First-principles data

Calculations on ordered Al$_{0.25}$Ga$_{0.75}$N (#156) (-2.25% uniaxial deformation along [11$\bar{2}$0], cell otherwise fixed) with r2SCAN yield an electron effective mass of 0.23 mₑ.
Calculations on ordered Ge$_{0.25}$Si$_{0.75}$O$_{2}$ (#12) (+0.75% biaxial strain parallel to (100)) with PBEsol yield a unit cell dimension a of 8.427 angstrom, a cell length b of 5.515 angstrom, a unit-cell edge length c of 4.287 angstrom, a mass density of 4.749 g cm⁻³, a mean nearest-neighbor separation of 1.787 angstrom and a smallest first-neighbour distance of silicon of 1.771 angstrom.
With r2SCAN, we obtain for IrCu$_{2}$Al (#160) (under an applied pressure of 2.5 GPa) a unit cell dimension a of 4.104 angstrom, a unit-cell edge length c of 20.74 angstrom, a mass density of 11.40 g cm⁻³ and a mean nearest-neighbor separation of 2.458 angstrom.
Calculations on HfTaC$_{2}$ (#123) with PBE yield a volume of 11.8 Å³/atom.
Calculations on LiMg$_{7}$ (#187) (+1% biaxial strain parallel to (0001)) with PBEsol yield a unit cell dimension a of 6.405 angstrom, a unit-cell edge length c of 5.041 angstrom, a mass density of 1.642 g cm⁻³, a mean nearest-neighbor separation of 3.120 angstrom, a smallest first-neighbour distance of lithium of 3.111 angstrom and a d$_{max}$ from Li to its first coordination shell of 3.202 angstrom.
Calculations on WTaCuAl$_{5}$ (#123) with PBE yield a D(E) averaged from about 0.2 eV below to about 0.2 eV above E$_{F}$ of 0.381 states/eV per atom.
With rSCAN, we obtain for h-BN (#194) (+1% biaxial strain parallel to (0001)) a computed energy gap of 4.02 eV. As measured, unstrained BN (hexagonal (α-BN), P63/mmc) has a band gap of 6.0 eV (approximate).
With rVV10, we obtain for 2H-WS$_{2}$ a directionally averaged hole effective mass (harmonic mean) of 0.677 mₑ. Experimentally, WS2 (single layer, P63/mmc) has a hole mass of 0.39 m_e (monolayer, film, 300 K, parabolic fit of ARPES bands).
Calculations on SnMoS2Se2 (P3m1) with rev-vdW-DF2 yield an E$_{f}$ of -0.40 eV/atom.
Calculations on TlGaSeTe (#99) (under an applied pressure of 2 GPa) with PBEsol (remark: doubtful) yield a ⟨v$_{F}$⟩ of 6.835 10⁵ m/s.
Calculations on Ni$_{5}$Ge$_{3}$ (#15) (+2% uniaxial strain parallel to [001]) with LDA yield a volume of 11.7 Å³/atom.
With r2SCAN, we obtain for HfSiO$_{4}$ (#51) an E$_{f}$ of -3.25 eV/atom. Measurements on HfSiO4 (I41/amd) find a formation enthalpy of -2050 kJ/mol (powder, 298 K, drop solution calorimetry).
Calculations on Mg$_{4}$ZnSb (#166) with PET-OMAD-S (machine-learned potential) yield a Hill-averaged shear modulus G$_{H}$ of 24.14 GPa, an E$_{VRH}$ of 60.41 GPa, an elastic stiffness c11 of 67.16 GPa, an elastic stiffness c12 of 27.93 GPa, an elastic stiffness c13 of 23.86 GPa and an elastic stiffness c33 of 79.19 GPa.
Calculations on Ca$_{2}$AlBiO$_{6}$ (#225) (with the lattice vectors of Sr$_{2}$AlBiO$_{6}$) with rSCAN yield a computed smallest valence-to-conduction band gap at the same k-point of 0.758 eV.
With LDA, we obtain for WSi$_{2}$ (#191) (remark: doubtful) a ⟨v$_{F}$⟩ of 7.543 10⁵ m/s.
With PBE, we obtain for KLaZr$_{2}$O$_{6}$ (#123) an elastic stiffness c33 of 321.2 GPa, an elastic stiffness c44 of 68.22 GPa, a polycrystalline Poisson's ratio ν (Hill average) of 0.273, a longitudinal wave speed c$_{L}$ in a polycrystal of 7.100 km/s, an aggregate shear-wave velocity V$_{S}$ of 3.967 km/s and a Debye temperature from elastic constants of 541.0 K.